Compound  Symmetry  Case  measured  Theory  Remark  Result
Ruddlesden-Popper ZrBa2O4  -  (001) face, 6.7 Å slab  -  GGA-PBEsol  -  surface energy 0.59 J m-2
WS2  P63/mmc  sheet, 1 layer  WS2 (R3m): ionisation energy = 5.74 eV (film, 1 layer)  LDA  -  ionization energy 5.95 eV
Cs2CuF6  Fm-3m  neutral N interstitial, 36-atom cell  -  SCAN  -  average DOS within approximately ±0.4 eV of the Fermi level 0.220 states/eV per atom; spin polarization around the Fermi energy -2.36 %; net spin magnetisation per cell 2.51 Bohr magnetons; largest single-site spin moment (m_max) 1.071 Bohr magnetons
AlInSe2Te  Cm  sheet, 1L  -  PBEsol+D3  doubtful  WF 5.16 eV